r2SCAN meta-GGA run on SnPbTeSe in P21/m, monoclinic, shear strain of +1.2% between the [100] and [010] directions (remark: without LO-TO splitting) finished: highest Γ-point phonon frequency = 123 cm-1
vdW-DF-cx run on Ru2VSi in Fm-3m, cubic, under 10 GPa pressure (remark: not the ground state; without LO-TO splitting) finished: highest Γ-point phonon frequency = 335 cm-1
rVV10 run on CCl4 in I-42m (remark: without LO-TO splitting) finished: highest Γ-point phonon frequency = 663 cm-1
DFT (PBEsol) run on AgBaSb in P63/mmc, hexagonal (remark: without LO-TO splitting) finished: highest Γ-point phonon frequency = 150 cm-1
r2SCAN meta-GGA run on Al3B2As5 in R3m, rhombohedral, (10-10)-plane biaxial strain: -2.4% (remark: without LO-TO splitting) finished: highest Γ-point phonon frequency = 693 cm-1
PET-MAD-S 1.6 (machine-learned potential) run on KScIn2I5Cl in P1 (remark: without LO-TO splitting) finished: highest Γ-point phonon frequency = 286 cm-1
PET-OMat-S (machine-learned potential) run on Pt3Fe2Mn in P2/m, monoclinic, fixed MnFe2Ni3 cell (remark: without LO-TO splitting) finished: highest Γ-point phonon frequency = 361 cm-1
HSE06 hybrid DFT run on PtAuMoTa in Pmmm, orthorhombic, fixed TaMoRhPt cell (remark: without LO-TO splitting) finished: highest Γ-point phonon frequency = 229 cm-1
rVV10 run on VPt2S5Se in P3m1 (remark: without LO-TO splitting) finished: highest Γ-point phonon frequency = 326 cm-1
DFT (PBEsol) run on Zn2SnGeP4 in I-4, +2.4% shear strain between [100] and [001] (remark: without LO-TO splitting) finished: highest Γ-point phonon frequency = 368 cm-1
DFT (PBEsol) run on RuNbSi in P-6m2, hexagonal, (10-10)-plane biaxial strain: +3% (remark: without LO-TO splitting) finished: highest Γ-point phonon frequency = 380 cm-1
r2SCAN meta-GGA run on Cs2YScS4 in P-3m1 (remark: without LO-TO splitting) finished: highest Γ-point phonon frequency = 337 cm-1
MACE-MPA-0+D3(BJ) (machine-learned potential) run on Sc4S4TeSe in Imm2 (remark: without LO-TO splitting) finished: highest Γ-point phonon frequency = 357 cm-1
DFT (PBEsol) run on InAl3As3Bi in P3m1 (remark: without LO-TO splitting) finished: highest Γ-point phonon frequency = 353 cm-1
r2SCAN meta-GGA run on Zn4OTe3 in P-43m, cubic, (001)-plane biaxial strain: +1.5% (remark: without LO-TO splitting) finished: highest Γ-point phonon frequency = 327 cm-1
DFT (PBEsol) run on bixbyite In2O3, (111)-plane biaxial strain: +3% (remark: without LO-TO splitting) finished: highest Γ-point phonon frequency = 595 cm-1 [expt.: In2O3 (Ia-3): highest zone-centre phonon = 636 cm⁻¹ (at 10 K, by Raman spectroscopy, on a single crystal)]